## hexagonal MnHfGe in P-62m, No. 189
PBEsol results
volume: 15.5 Å³/atom

## tetragonal Co2SSe in P4mm, No. 99
r²SCAN results
density of states within about 0.2 eV of the Fermi level: 0.845 states/eV per atom
mean Fermi velocity: 2.937 10⁵ m/s
spin polarisation near the Fermi level: 50.34 %
largest spin moment on one atom: 0.449 μB

## monoclinic GaInAs2 in Cm, No. 8, Cm-ordered, unlike-pair fraction 44%
r²SCAN results
energy of formation: -0.39 eV/atom

## YAlO3 in Imma
PBEsol+D3(BJ)-ATM results
lowest optical phonon at the zone centre (negative if imaginary): 117.3 cm⁻¹

## Cu2InScO4 in P2/m, on the lattice of Cu2InAlO4
PBE0 results
calculated smallest direct gap: 4.001 eV

## CsCl-type ZnAu
r²SCAN results
elastic constant C44: 51.66 GPa
Poisson's ratio (Hill average): 0.415
observed: C44 66.6 GPa (single crystal, 0 K, resonant ultrasound spectroscopy)

## orthorhombic Al2ScY3N6 in Pmmm, No. 47
r²SCAN results
calculated band gap: 0.91 eV

## trigonal Ta2HfC3 in P-3m1, No. 164, uniaxial strain ∥ [1-100]: -0.5%
PBEsol results
mean transverse strain: 0.121 %

## rhombohedral AlGaO3 in R-3, No. 148, R-3-ordered, unlike-pair fraction 62%
PET-OMAD-S (machine-learned potential) results
volume: 9.2 Å³/atom

## orthorhombic Ge2N2O in Cmc21, No. 36, (001) plane strained biaxially by +3%
LDA results
energy relative to the unstrained cell: 14.61 meV/atom
mean in-plane stress, positive in tension: 5.980 GPa

## Ti in P6/mmm
PBE results
resistivity times mean free path, ρλ (in the basal plane): 15.35 10⁻¹⁶ Ω m²
resistivity times mean free path, ρλ (along c): 17.21 10⁻¹⁶ Ω m²
energy relative to the hcp structure: -5.96 meV/atom

## trigonal Al2InP3 in P3m1, No. 156
WC results
volume: 22.2 Å³/atom

## rhombohedral InGaN2 in R-3m, No. 166
PET-MAD-S 1.6 (machine-learned potential) results
bulk modulus: 213 GPa

## monoclinic SnSi4Ge5 in Cm, No. 8, ε_biax = +3.6% in the (010) plane, all other strains zero
GFN1-xTB (tight binding) results
calculated band gap: 0.30 eV

## monoclinic Ta2ScYO8 in C2, No. 5, +4.5% shear, axes [100] and [010]
PBE results
calculated smallest direct gap: 3.882 eV

## tetragonal CdCaF4 in P4/mmm, No. 123, (100) plane strained biaxially by +0.8%
PBE results
mean electron mass: 0.52 m_e